How well do first-principles methods describe CaMoO4 (I41/a)?

### Longitudinal speed of sound
| source | value | notes |
|---|---|---|
| PET-OMat-S+D3(BJ) (machine-learned potential) | 5.465 km/s | calculated |
| LDA | 5.66 km/s | calculated |
| experiment | 5.634 km/s | 293 K, Hill average from single-crystal elastic constants |
| experiment | 5.601 km/s | tetragonal, single crystal, 298 K, Hill average of single-crystal constants, adiabatic, ultrasonic pulse |

### C44
| source | value | notes |
|---|---|---|
| LDA | 36.03 GPa | calculated |
| PET-OMat-S+D3(BJ) (machine-learned potential) | 33.18 GPa | calculated |
| experiment | 36.9 GPa | tetragonal 4/m, single crystal |
| experiment | 36.8 GPa | powellite, single crystal, 298 K |
| experiment | 36.91 GPa | single crystal |
| experiment | 36.74 GPa | tetragonal, single crystal, 298 K |

### Poisson's ratio
| source | value | notes |
|---|---|---|
| LDA | 0.323 | calculated |
| PET-OMat-S+D3(BJ) (machine-learned potential) | 0.308 | calculated |
| experiment | 0.286 | tetragonal, single crystal, 298 K, Hill average of single-crystal constants, adiabatic, ultrasonic pulse |
| experiment | 0.29 | - |

### Lattice constant a
| source | value | notes |
|---|---|---|
| LDA | 5.135 Å | calculated |
| experiment | 5.226 Å | scheelite, 298 K, X-ray diffraction |
| experiment | 5.223 Å | scheelite type |
| experiment | 5.24 Å | H0_4 |

### Band gap
| source | value | notes |
|---|---|---|
| GGA-PBE | 3.30 eV | calculated |
| HSE06@PBE | 5.25 eV | calculated |
| HSE | 4.86 eV | calculated |
| LDA | 3.35 eV | calculated |
| r²SCAN | 3.76 eV | calculated |
| GGA-PBEsol | 3.31 eV | calculated |
| experiment | 4.76 eV | single crystal, optical absorption edge |
| experiment | 3.79 eV | tetragonal scheelite, powder, UV-vis diffuse reflectance |
| experiment | 4.5 eV | tetragonal scheelite, single crystal, optical absorption |

### Shear modulus
| source | value | notes |
|---|---|---|
| LDA | 38.2 GPa | calculated |
| PET-OMat-S+D3(BJ) (machine-learned potential) | 35.17 GPa | calculated |
| experiment | 40 GPa | tetragonal, single crystal, 298 K, Hill average of single-crystal constants, adiabatic, ultrasonic pulse |
| experiment | 39.84 GPa | 293 K, Hill average from single-crystal elastic constants |
| experiment | 39.9 GPa | powellite, single crystal, 298 K, isotropic average |